Within LDA, SrMg$_{2}$As$_{2}$ in I4/mmm, No. 139 (remark: doubtful: it includes the strain energy of another functional's geometry) is found to have a formation energy of -0.9 eV/atom. Experimentally, CeO2 (Fm-3m) has a bulk modulus of 204 GPa (fluorite, 300 K). ceria (CeO2) in Fm-3m was studied in HSE06, where its incompressibility equals 209 GPa. Ta$_{5}$V$_{5}$Ru$_{2}$ in Pmmm, No. 47 (1 + 1 superlattice) was studied in HSE06, where its DOS within ~0.4 eV of E$_{F}$ equals 0.728 states/eV per atom. Within r2SCAN, W$_{2}$Pd$_{4}$CdAu in R$\bar{3}$m, No. 166 (1 + 1 superlattice) is found to have a calculated bandgap energy of 0.0 eV. Hf$_{2}$Ga in I4/mcm, No. 140 was studied in MS-B86bl, where its DOS within ~0.4 eV of E$_{F}$ equals 1.009 states/eV per atom. An atomically thin sheet of TaSe$_{2}$ (two layers, parallel, Se over a deeper Se) was studied in HSE06+D3(BJ), where its DOS within ~0.2 eV of E$_{F}$ equals 0.469 states/eV per atom. Within r2SCAN, CsSbTe2 in R3m (remark: doubtful) is found to have a hole effective mass m$_{h}$* harmonically averaged over directions of 1.424 m_0. Within r2SCAN+SOC, Hf2OsIn3 in P63/mmc is found to have a DOS within ~0.4 eV of E$_{F}$ of 0.577 states/eV per atom. Ca$_{2}$Rh$_{2}$SiGeN$_{2}$ in P4mm, No. 99 (1 + 1 superlattice) was studied in PET-OMat-S (machine-learned potential), where its Debye temperature (elastic) equals 408.6 K. Fe$_{2}$Co$_{4}$AlGa in P4/nmm, No. 129 (2 + 2 superlattice) was studied in MACE-MPA-0 (machine-learned potential), where its Voigt–Reuss–Hill shear modulus equals 97.32 GPa, its Hill-averaged Young's modulus equals 253.6 GPa, its Poisson's ratio (Hill) equals 0.303, its polycrystalline longitudinal sound velocity equals 6.621 km/s, its polycrystalline shear wave velocity equals 3.522 km/s and its Debye temperature (elastic) equals 515.4 K. Zn$_{2}$Pb$_{2}$PBi$_{2}$Sb in P1, No. 1 was studied in PBEsol, where its ρ$_{calc}$ equals 7.436 g/cc, its average nearest-neighbour interatomic distance equals 2.544 Å, its length of lattice vector a equals 6.251 Å, its b equals 6.335 Å, its length of lattice vector c equals 7.641 Å and its mean separation ⟨d⟩ between lead and its 4 closest neighbors equals 2.898 Å. SnSeS in I212121 (1 + 1 superlattice) was studied in r2SCAN (remark: doubtful: two programs disagree under PBEsol), where its volume per atom equals 31 Å^3/atom. InBr in Fm$\bar{3}$m, No. 225 was studied in LDA, where its hole effective mass m$_{h}$* harmonically averaged over directions equals 0.160 m_0. Within sX-LDA, Sr$_{2}$Y$_{2}$CuAgSeSTe$_{4}$ in Amm2, No. 38 (1 + 1 superlattice) is found to have a calculated bandgap energy of 1.2 eV. Within LDA, Rh$_{2}$AlGa in P$\bar{3}$m1, No. 164 (3 + 3 superlattice) is found to have a DOS within ~0.4 eV of E$_{F}$ of 0.415 states/eV per atom. Within MS-PBEl, Nb$_{4}$FeCu in P4/nbm, No. 125 (1 + 1 superlattice) is found to have a DOS within ~0.4 eV of E$_{F}$ of 1.016 states/eV per atom. Within r2SCAN, Hf$_{3}$Te$_{2}$Se in R32, No. 155 is found to have a formation energy of -0.9 eV/atom. Within r2SCAN, MgMnSe$_{2}$ in P4/mmm, No. 123 (3 + 3 superlattice) (remark: not the ground state) is found to have a total magnetic moment per atom of 1.2 μ_B/atom. Experiment gives Gd2O3 (cubic, Ia-3) a band gap of 5.4 eV. Within DSH, hexagonal Gd$_{2}$O$_{3}$ (remark: doubtful: the k-points may have missed a band edge, or a crossing of bands) is found to have a calculated bandgap energy of 6.5 eV. Pt$_{2}$Mg$_{3}$Ag$_{3}$ in R$\bar{3}$m, No. 166 (1 + 1 superlattice) was studied in PBEsol, where its formation energy equals -0.3 eV/atom. Within PBEsol, Ru$_{6}$Al$_{5}$Ge in Cmmm, No. 65 is found to have a calculated bandgap energy of 0.0 eV. Rb2Zn2AsP in P-6m2 (1 + 1 superlattice) was studied in rMS-RPBEl, where its hole effective mass m$_{h}$* harmonically averaged over directions equals 0.119 m_0. SrCaRh$_{2}$O$_{2}$ in P$\bar{4}$m2, No. 115 (1 + 1 superlattice) was studied in SevenNet-l3i5 (machine-learned potential), where its formation energy equals -1.2 eV/atom. HfCoB$_{3}$ in Cmcm, No. 63 was studied in r2SCAN, where its volume per atom equals 9 Å^3/atom.